Calculated properties

According to r²SCAN+rVV10, ikunolite (Bi4S3) (space group R-3m) has a slope of ω(P) for the highest-energy phonon of 2.5 cm-1/GPa, a Grüneisen parameter of the highest-frequency mode of 0.31, a lowest mode Grüneisen constant from 50 cm-1 upwards of -0.19 and an incompressibility of 30 GPa.
At the r2SCAN meta-GGA level, tetragonal As2Ba2Mn3O2 (space group I4/mmm, no. 139) shows a slope of ω(P) for the highest-energy phonon of 7.7 cm-1/GPa, a Grüneisen parameter of the highest-frequency mode of 1.22 and an incompressibility of 63 GPa.
At the r2SCAN meta-GGA level, orthorhombic Ga4NiY (space group Cmcm, no. 63) shows a slope of ω(P) for the highest-energy phonon of 4.5 cm-1/GPa, a Grüneisen parameter of the highest-frequency mode of 1.55, a lowest mode Grüneisen constant from 50 cm-1 upwards of 1.0 and an incompressibility of 97 GPa.
According to r2SCAN meta-GGA, hexagonal GePdSc (space group P-62m, no. 189) has a slope of ω(P) for the highest-energy phonon of 3.7 cm-1/GPa, a Grüneisen parameter of the highest-frequency mode of 1.86, a lowest mode Grüneisen constant from 50 cm-1 upwards of 1.38 and an incompressibility of 132 GPa.
According to r2SCAN meta-GGA, MgRuO4 (space group P2/c) has a slope of ω(P) for the highest-energy phonon of 5.2 cm-1/GPa, a Grüneisen parameter of the highest-frequency mode of 0.91, a lowest mode Grüneisen constant from 50 cm-1 upwards of -1.45 and an incompressibility of 144 GPa.
According to r2SCAN meta-GGA, Ti3Si2 (space group P4/mbm) has a slope of ω(P) for the highest-energy phonon of 5.6 cm-1/GPa, a Grüneisen parameter of the highest-frequency mode of 1.82, a lowest mode Grüneisen constant from 50 cm-1 upwards of 0.82 and an incompressibility of 149 GPa.
According to r²SCAN+rVV10, orthorhombic BaMnS2 (space group Cmcm, no. 63) has a slope of ω(P) for the highest-energy phonon of 10.3 cm-1/GPa, a Grüneisen parameter of the highest-frequency mode of 1.29, a lowest mode Grüneisen constant from 50 cm-1 upwards of -0.3 and an incompressibility of 50 GPa.
At the r²SCAN+rVV10 level, cubic BeHg3Te4 (space group P-43m, no. 215) shows a slope of ω(P) for the highest-energy phonon of 16.0 cm-1/GPa, a Grüneisen parameter of the highest-frequency mode of 1.89, a lowest mode Grüneisen constant from 50 cm-1 upwards of 1.5 and an incompressibility of 47 GPa.
At the r2SCAN meta-GGA level, Zr2Al4C5 (space group R-3m) shows a slope of ω(P) for the highest-energy phonon of 5.4 cm-1/GPa, a Grüneisen parameter of the highest-frequency mode of 1.29, a lowest mode Grüneisen constant from 50 cm-1 upwards of 0.73 and an incompressibility of 193 GPa.
According to r2SCAN meta-GGA, tetragonal AgAlSe4Zn2 (space group I-42m, no. 121) has a slope of ω(P) for the highest-energy phonon of 7.5 cm-1/GPa, a Grüneisen parameter of the highest-frequency mode of 1.31, a lowest mode Grüneisen constant from 50 cm-1 upwards of -0.3 and an incompressibility of 63 GPa.
According to r2SCAN meta-GGA, monoclinic B2MgO5Sr (space group P21/c, no. 14) has a slope of ω(P) for the highest-energy phonon of 5.9 cm-1/GPa, a Grüneisen parameter of the highest-frequency mode of 0.32, a lowest mode Grüneisen constant from 50 cm-1 upwards of -0.3 and an incompressibility of 78 GPa.
According to r²SCAN+rVV10, Al4Sb3As (space group P-43m) has a slope of ω(P) for the highest-energy phonon of 5.3 cm-1/GPa, a Grüneisen parameter of the highest-frequency mode of 0.90, a lowest mode Grüneisen constant from 50 cm-1 upwards of -1.7 and an incompressibility of 61 GPa.
At the r²SCAN+U+rVV10 level, monoclinic CrO8S2 (space group C2/m, no. 12) (remark: In frozen waves, with the same functional and other k-points, the mode nearest to the one at 76 cm⁻¹ lies at 92, so that frequency is doubtful; In frozen waves, with the same functional and other k-points, the mode nearest to the one at 1591 cm⁻¹ lies at 1324, so that frequency is doubtful) shows a slope of ω(P) for the highest-energy phonon of 174.9 cm-1/GPa, a Grüneisen parameter of the highest-frequency mode of 1.96, a lowest mode Grüneisen constant from 50 cm-1 upwards of 0.04 and an incompressibility of 18 GPa.
At the r2SCAN meta-GGA level, eta2-AlCu shows a slope of ω(P) for the highest-energy phonon of 5.1 cm-1/GPa, a Grüneisen parameter of the highest-frequency mode of 1.61, a lowest mode Grüneisen constant from 50 cm-1 upwards of 1.4 and an incompressibility of 126 GPa.
According to r2SCAN meta-GGA, tetragonal Ca2MgO7Si2 (space group P-421m, no. 113) has a slope of ω(P) for the highest-energy phonon of 7.4 cm-1/GPa, a Grüneisen parameter of the highest-frequency mode of 0.70, a lowest mode Grüneisen constant from 50 cm-1 upwards of 0.11 and an incompressibility of 97 GPa. When it is measured, the bulk modulus is 99 GPa (powder, synchrotron X-ray diffraction below about 1.7 GPa).
According to r²SCAN+rVV10, orthorhombic CY3 (space group Immm, no. 71) has a slope of ω(P) for the highest-energy phonon of 5.7 cm-1/GPa, a Grüneisen parameter of the highest-frequency mode of 0.86, a lowest mode Grüneisen constant from 50 cm-1 upwards of -0.3 and an incompressibility of 58 GPa.
According to r2SCAN meta-GGA, cubic La4Rh3 (space group I-43d, no. 220) has a slope of ω(P) for the highest-energy phonon of 1.7 cm-1/GPa, a Grüneisen parameter of the highest-frequency mode of 0.80, a lowest mode Grüneisen constant from 50 cm-1 upwards of 0.6 and an incompressibility of 61 GPa.
According to r2SCAN meta-GGA, hexagonal Na6S4Zn (space group P63mc, no. 186) has a slope of ω(P) for the highest-energy phonon of 9.2 cm-1/GPa, a Grüneisen parameter of the highest-frequency mode of 1.01, a lowest mode Grüneisen constant from 50 cm-1 upwards of 0.2 and an incompressibility of 34 GPa.
According to r2SCAN meta-GGA, cubic Al2CTa3 (space group P4132, no. 213) has a slope of ω(P) for the highest-energy phonon of 5.1 cm-1/GPa, a Grüneisen parameter of the highest-frequency mode of 1.58, a lowest mode Grüneisen constant from 50 cm-1 upwards of 1.3 and an incompressibility of 219 GPa.
At the r²SCAN+U level, Sr3CoIrO6 (space group C2/c) shows a slope of ω(P) for the highest-energy phonon of 4.2 cm-1/GPa, a Grüneisen parameter of the highest-frequency mode of 0.76, a lowest mode Grüneisen constant from 50 cm-1 upwards of 0.6 and an incompressibility of 118 GPa.
At the r2SCAN meta-GGA level, ordered chalcopyrite P2SnZn shows a slope of ω(P) for the highest-energy phonon of 6.1 cm-1/GPa, a Grüneisen parameter of the highest-frequency mode of 1.27, a lowest mode Grüneisen constant from 50 cm-1 upwards of -0.9 and an incompressibility of 74 GPa. When it is measured, the bulk modulus is 69.4 GPa (chalcopyrite, 298 K).
According to r2SCAN meta-GGA, orthorhombic B4Ta3 (space group Immm, no. 71) has a slope of ω(P) for the highest-energy phonon of 4.0 cm-1/GPa, a Grüneisen parameter of the highest-frequency mode of 1.59, a lowest mode Grüneisen constant from 50 cm-1 upwards of 1.32 and an incompressibility of 308 GPa.
At the r2SCAN meta-GGA level, TiNi2Cu (space group Pmmn) shows a slope of ω(P) for the highest-energy phonon of 2.9 cm-1/GPa, a Grüneisen parameter of the highest-frequency mode of 1.90, a lowest mode Grüneisen constant from 50 cm-1 upwards of 1.5 and an incompressibility of 193 GPa.
According to r2SCAN meta-GGA, GaAlO3 (space group R32) has a slope of ω(P) for the highest-energy phonon of 4.2 cm-1/GPa, a Grüneisen parameter of the highest-frequency mode of 1.42, a lowest mode Grüneisen constant from 50 cm-1 upwards of 0.86 and an incompressibility of 246 GPa.